Computed values

omega-phase Ti, biaxial ε∥ = +2%, (101̄0) plane / PBE / lattice constant c 2.888 Å / mass per unit volume 4.515 g/cm^3 / average distance from each atom to its closest neighbor 2.698 Å / shortest Ti–X distance (X in the first shell) 2.603 Å / longest Ti–X distance (X = first-shell neighbor) 3.039 Å / strain perpendicular to the (101̄0) plane -1.310 %; vs expt.: unstrained Ti (P6/mmm): a = 4.627, c = 2.83 Å (polycrystal, X-ray diffraction); unstrained Ti (α, hexagonal, P63/mmc): density 4.5 g/cm³
InLuLi₂ (Fm3̄m, cubic) / PBEsol+D3(BJ) / average volume per atom 17.6 Å³ per atom
tausonite (TiSrO₃), biaxial ε∥ = +2%, (001) plane / PBEsol / lowest zone-center optical phonon frequency (negative if imaginary) -187.4 1/cm / mean electronic dielectric constant ε∞ 6.410; vs expt.: unstrained TiSrO3 (perovskite, Pm-3m): electronic permittivity 5.2
Cu₂Se (R3̄m, rhombohedral), in the Cu₂S lattice / HSE06 / calculated lowest direct bandgap 1.719 eV; vs expt.: unstrained Cu2Se (fluorite, Fm-3m): band gap 1.2 eV (300 K, direct, uncertain)
wurtzite InAs / PET-MAD-S 1.6+D3(BJ) (machine-learned potential) / G_VRH 26.22 GPa / E_VRH 68.39 GPa / second-order elastic constant C11 95.28 GPa / second-order elastic constant C12 44.34 GPa / second-order elastic constant C13 32.62 GPa / second-order elastic constant C33 114.4 GPa; vs expt.: InAs (F-43m): shear modulus 28 GPa, Young's modulus 74 GPa
CuPt-ordered InGaSb2 (R3m), +2% uniaxial strain along [0001], other dimensions held / PBE+D3(BJ) / calculated bandgap 0.00 eV; vs expt.: unstrained Ga0.5In0.5Sb (alloy, F-43m): band gap 0.34 eV
Ta₂Ti₂Si₃Ge (Pmm2, orthorhombic) / MACE-MPA-0 (machine-learned potential) (remark: without LO-TO splitting) / highest-frequency Γ mode without LO–TO splitting 352 1/cm
Ca2ZrTiO4S2 (I4mm) / LDA / total (electronic + ionic) dielectric constant 17.3
AlGa₂N₃ (Imm2, orthorhombic), uniaxial strain ε = +2% along [010] / r2SCAN / me* 0.22 m_e
SnSrSb (R3, rhombohedral) / TPSS / calculated bandgap 0.00 eV
NbCu5 (R-3c) / r2SCAN / ΔEf 0.17 eV/atom
wurtzite CdSe (P63mc) / mBJ / calculated bandgap 2.02 eV; vs expt.: band gap 1.7 eV (hexagonal)